Calculated properties

GW (G0W0 from PBE) predicts that InGa₅P₆ [Cm, monoclinic] (+3% biaxial strain in the (001) plane) has a calculated band gap Eg of 1.38 eV. GW (G0W0 from PBEsol) predicts that RbO₄Cl [F4̄3m, cubic] has a calculated band gap Eg of 8.54 eV. LDA gives In₂PAs [P4̄m2, tetragonal] (-0.8% biaxial strain in the (110) plane) (remark: doubtful: the gap is so narrow that the bands may be crossed or inverted) a calculated band gap Eg of 0.10 eV. HSE03 predicts that rutile tin dioxide [P4₂/mnm, tetragonal] has a calculated band gap Eg of 2.50 eV. As measured, it has a band gap of 3.6 eV (bulk). PW91 predicts that SnSi4Ge5 [I-4m2] has a calculated band gap Eg of 0.28 eV. PBE0@PBE predicts that lead bromide [P4₂/mnm, tetragonal] has a calculated band gap Eg of 3.90 eV. Experiment gives PbBr2 (Pnma) an optical gap of 3.97 eV (8 K, polarized reflectance). PBEsol predicts that SnGeS₃Se [Ima2, orthorhombic] has a calculated band gap Eg of 0.00 eV. TPSS gives silver nitrite [Imm2, orthorhombic] a calculated band gap Eg of 1.23 eV.